DFT results

monoclinic YTa₃O₉ (P2₁/m) by hybrid DFT (HSE06) → calculated least direct gap 5.09 eV, calculated band gap with spin-orbit coupling 4.89 eV
SrPb3S4 (R-3m) by HSE06+D3 → calculated least direct gap 1.33 eV, density 6.77 g/cm³, energy above competing phases 17 meV/atom
rhombohedral RbYO₂ (R-3m) by hybrid DFT (HSE06) → calculated least direct gap 5.34 eV
tetragonal Tl₂HgSnSe₄ (I-42m) by hybrid DFT (HSE06) → calculated least direct gap 1.13 eV, calculated band gap with spin-orbit coupling 0.91 eV; vs expt.: band gap = 1.26 eV
triclinic Lu₈CoGe₃O₂₀ (P1) by hybrid DFT (HSE06) → calculated least direct gap 3.08 eV
tetragonal KMgSb (P4/nmm) by hybrid DFT (HSE06) → calculated least direct gap 1.90 eV, calculated band gap with spin-orbit coupling 1.68 eV
chalcopyrite BeSnAs₂ by hybrid DFT (HSE06) → calculated least direct gap 1.51 eV
tetragonal ordered Mg₀.₅Zn₀.₅S (I-42d) by hybrid DFT (HSE06) → calculated least direct gap 3.94 eV
tetragonal KLaS₄ (P4/nbm) by hybrid DFT (HSE06) → calculated least direct gap 2.75 eV, calculated band gap with spin-orbit coupling 2.28 eV
tetragonal dicesium neptunate (I4/mmm) by r2SCAN+U → calculated least direct gap 2.08 eV
orthorhombic Cs₂CaTe₂ (Ibam) by hybrid DFT (HSE06) → calculated least direct gap 3.25 eV, calculated band gap with spin-orbit coupling 2.88 eV
rhombohedral Ca₅Sb₂Te₂ (R-3m) by hybrid DFT (HSE06) → calculated least direct gap 2.52 eV, calculated band gap with spin-orbit coupling 1.77 eV, density 3.82 g/cm³, energy above competing phases 75 meV/atom